Calculated properties

1. ditungsten carbide (W<sub>2</sub>C) in Pbcn, phosphorus substitutional on carbon, 1/8 substitution: SCAN+rVV10 N(E) within ~0.4 eV of E<sub>F</sub> 0.486 states/eV per atom
2. AlCo<sub>2</sub>Ta in Fm-3m: r²SCAN+rVV10 N(E) within ~0.4 eV of E<sub>F</sub> 0.218 states/eV per atom, spin polarisation near the Fermi level 97.47 %, largest on-site spin moment 1.163 Bohr magnetons; vs lab value: ordered moment 0.75 μB (for Co)